According to DFT (PBEsol), a neutral Ag vacancy defect in cubic AgPdSc₂ (Fm-3m, cubic) (32-atom cell, μ_i = μ_i(pure element)) has a formation energy of 1.08 eV.
At the DFT (PBEsol) level, Pt replacing Co (next to 4 Al, 4 Co and 4 Ta) in tetragonal Al₃Co₃Ta₂ (P-4m2, tetragonal) (1 out of 12) shows a substitutional energy of -1.09 eV.
At the r²SCAN+rVV10 level, the (110) surface of CoCr2Se4 (C2/m) (6.8 Å film) shows a work function of 5.14 eV.
At the HSEsol level, orthorhombic titanium dioxide (Pnma, orthorhombic) shows a computed E_g^dir of 4.868 eV. Experiment gives TiO2 (anatase, I41/amd) a smallest direct gap of 3.98 eV (experiment quoted from earlier work).
According to EAM (force field), rhombohedral Cu₅Ag₂(11-20) (R-3m, rhombohedral) (thickness t = 6.7 Å) has a surface energy of 1.14 J m⁻².
At the r2SCAN meta-GGA level, a neutral P vacancy defect (site 1 of 2) in hexagonal Ga₃P₂As (P6₃mc, hexagonal) (36-atom cell, μ_i = μ_i(pure element)) shows a formation energy of 3.87 eV.
According to HLE16, tetragonal hafnium germanate (P4/nbm, tetragonal) has a lowest photon energy hν with α ≥ 10 μm⁻¹ of 4.397 eV, an optical reflectivity at a wavelength of 589 nm of 13.04 %, a refractive index at 589 nm of 2.130, an absorption index k at 589 nm of 0.000, a refractive index at 193 nm of 2.493 and an absorption index k at 193 nm of 0.740.
According to r2SCAN meta-GGA, tetragonal Rh₃Ru(100) (I4/mmm, tetragonal) (thickness t = 7.5 Å) has a mean NN distance of 2.595 Å, a separation of the film's two opposite outermost atomic planes of 5.624 Å and a smallest interatomic separation of 2.569 Å.
At the BEEF-vdW level, orthorhombic Co₃Si(010) (Cmcm, orthorhombic) (thickness t = 7.3 Å) shows a density of states N(E) averaged over approximately E_F ± 0.2 eV of 1.028 states/eV per atom, a spin polarization ratio near the Fermi energy of -44.67 % and a maximum site-projected spin moment of 1.798 Bohr magnetons.
At the RS-DDH level, a neutral Pd-on-Mn antisite in MnPdO4 (C2/m) (36-atom cell) (remark: not the ground state) shows a computed widest DOS gap near the Fermi level E_F of 2.234 eV, a computed electronic gap between occupied and empty levels of 2.234 eV, a total spin moment m_s of the cell of 15 Bohr magnetons and a maximum site-projected spin moment of 2.770 Bohr magnetons.
At the r2SCAN meta-GGA level, trigonal Zn₃HgCd₂S₆ (P3m1, trigonal) shows an a of 3.969 Å and a c lattice constant of 19.75 Å.
At the MS1 level, a (001) slab of SnNi₅As₂ (~11 Å thick, indexed on the ordered crystal's axes, outermost As replaced by Bi) shows a work function of 4.21 eV.